DFT results

Q: What does DFT-LDA give for hexagonal TiOsP [P-62m]?
A: The DOS within ~0.2 eV of EF is 0.724 states/eV per atom.

Task: estimate the GGA-PBE result for orthorhombic ZrNbSi2 [Pmmm] (under 10 GPa pressure).
Answer: DOS within ~0.2 eV of EF 0.544 states/eV per atom

Task: estimate the GGA-PBE result for rhombohedral Nb3V3As2 [R32] (-0.8% [11-20] uniaxial strain) (remark: doubtful).
Answer: DOS within ~0.2 eV of EF 0.564 states/eV per atom

Task: estimate the GGA-PBE result for rhombohedral antimony [R-3m] (-2% [11-20] uniaxial strain) (remark: doubtful: the average over energy may be far from the value at the Fermi level itself, and can even change the other way).
Answer: DOS within ~0.2 eV of EF 0.077 states/eV per atom

Task: estimate the AM05 result for rhombohedral yttrium orthoferrite (YFeO3) [R-3c].
Answer: DOS within ~0.2 eV of EF 0.653 states/eV per atom, spin polarisation in the vicinity of the Fermi level -65.55 % and maximum local spin moment 2.288 μB

Q: What does PBE+D3(BJ) give for InVS2Se2 [Cm]?
A: The DOS within ~0.2 eV of EF is 0.265 states/eV per atom, the spin polarisation in the vicinity of the Fermi level is 83.53 % and the maximum local spin moment is 1.725 μB.

Q: What does GGA-PBE give for monoclinic TaNbNi2Al4 [Cm]?
A: The DOS within ~0.2 eV of EF is 0.758 states/eV per atom.

When unstrained Mn6InZnN2 (alloy, Pm-3m) is measured, the ordered moment is 2.49 μB (for Mn, 10 K, neutron powder diffraction).
Task: estimate the GGA-PBEsol result for tetragonal Mn6InZnN2 [P4/mmm] (using the Mn6AgZnN2 cell parameters).
Answer: DOS within ~0.2 eV of EF 0.814 states/eV per atom, spin polarisation in the vicinity of the Fermi level -22.36 % and maximum local spin moment 1.295 μB

Task: estimate the r2SCAN+rVV10 result for monoclinic Co4GeSi3 [Pm].
Answer: DOS within ~0.2 eV of EF 0.264 states/eV per atom, spin polarisation in the vicinity of the Fermi level 1.36 % and maximum local spin moment 0.577 μB

Task: estimate the PBE+D3(BJ) result for TaSe2 [P63/mmc].
Answer: DOS within ~0.2 eV of EF 0.815 states/eV per atom

Task: estimate the GGA-PBEsol result for hexagonal niobium phosphide (NbP) [P-6m2] (biaxial ε∥ = +0.75%, (0001) plane).
Answer: DOS within ~0.2 eV of EF 0.273 states/eV per atom, mean magnitude of the group velocity on the Fermi surface 3.213 10⁵ m/s, strain energy 1.508 meV/atom and direction-averaged in-plane stress σip (positive for tension) 2.091 GPa

Task: estimate the r2SCAN meta-GGA result for trigonal AuTlAsCl [P3m1] (under 4 GPa pressure).
Answer: DOS within ~0.2 eV of EF 0.662 states/eV per atom

Q: What does LDA (VWN) give for CaY6Li [P-6m2]?
A: The DOS within ~0.2 eV of EF is 2.055 states/eV per atom.

Task: estimate the GGA-PBE result for tetragonal CaMnFeP2 [I-4m2] (+2% biaxial strain in (001), no Poisson relaxation).
Answer: DOS within ~0.2 eV of EF 0.821 states/eV per atom, strain energy 10.87 meV/atom and direction-averaged in-plane stress σip (positive for tension) 5.848 GPa

Q: What does GGA-PBE give for L12 Pt3Pb [Pm-3m]?
A: The DOS within ~0.2 eV of EF is 0.279 states/eV per atom, the mean magnitude of the group velocity on the Fermi surface is 3.053 10⁵ m/s, the GH is 46.66 GPa, the Young's modulus (Voigt–Reuss–Hill average) is 128.4 GPa, the single-crystal elastic constant C11 is 219.5 GPa and the single-crystal elastic constant C12 is 150.2 GPa.

Task: estimate the GGA-PBE result for monoclinic In3GaBi4 [Cm] (remark: doubtful).
Answer: DOS within ~0.2 eV of EF 0.106 states/eV per atom

Task: estimate the GGA-PBEsol result for orthorhombic tin (Sn) [Imma] (-4.5% biaxial strain in (001), no Poisson relaxation).
Answer: DOS within ~0.2 eV of EF 0.403 states/eV per atom, mean magnitude of the group velocity on the Fermi surface 13.57 10⁵ m/s and direction-averaged in-plane stress σip (positive for tension) -8.328 GPa

Q: What does GGA-PBEsol give for monoclinic PtPdGeSi [P21/m] (biaxial ε∥ = +1%, (100) plane)?
A: The DOS within ~0.2 eV of EF is 0.277 states/eV per atom, the strain energy is 2.194 meV/atom and the direction-averaged in-plane stress σip (positive for tension) is 2.327 GPa.

Q: What does GGA-PBE give for tetragonal Ba2VTaO6 [P4/mmm]?
A: The DOS within ~0.2 eV of EF is 0.269 states/eV per atom, the spin polarisation in the vicinity of the Fermi level is 68.05 % and the maximum local spin moment is 1.479 μB.

Task: estimate the GGA-PBEsol result for hexagonal CaPt5 [P6/mmm] (+2% biaxial strain in (11-20), no Poisson relaxation).
Answer: DOS within ~0.2 eV of EF 0.623 states/eV per atom, strain energy 19.82 meV/atom and direction-averaged in-plane stress σip (positive for tension) 8.471 GPa

Task: estimate the r2SCAN+rVV10 result for orthorhombic copper(II) oxide (CuO) [Cmce] (biaxial ε∥ = -2.4%, (001) plane).
Answer: DOS within ~0.2 eV of EF 0.671 states/eV per atom

Q: What does r2SCAN meta-GGA give for monoclinic TiMoRu3Co3 [Pm]?
A: The DOS within ~0.2 eV of EF is 1.063 states/eV per atom.

Task: estimate the GGA-PBE result for CdNiTe2 [R-3m] (on the lattice of MnNiTe2).
Answer: DOS within ~0.2 eV of EF 0.486 states/eV per atom and mean magnitude of the group velocity on the Fermi surface 6.977 10⁵ m/s

Task: estimate the GGA-PBE result for rock salt hafnium mononitride [Fm-3m] (uniaxially strained by -3% along [001], zero transverse strain).
Answer: DOS within ~0.2 eV of EF 0.293 states/eV per atom, mean magnitude of the group velocity on the Fermi surface 11.00 10⁵ m/s and tension-positive uniaxial stress -20.54 GPa